First-principles data

DD-r²SCANH with spin-orbit coupling gives LiGeSbTe3 in P3m1 a calculated band gap of 0.66 eV.
HSEsol gives chalcopyrite AlAgTe2 a calculated band gap of 2.09 eV. As measured, AlAgTe2 (I-42d) has a band gap of 2.2 eV (chalcopyrite).
HSEsol predicts that AlIn3P4 in I-42m has a calculated band gap of 2.05 eV. In the lab, AlIn3P4 (alloy, P63mc) shows a band gap of 2.05 eV (nanostructure, 300 K, cathodoluminescence).
DD-RSH-CAM with spin-orbit coupling gives GaLuO3 in P63cm a calculated band gap of 5.96 eV.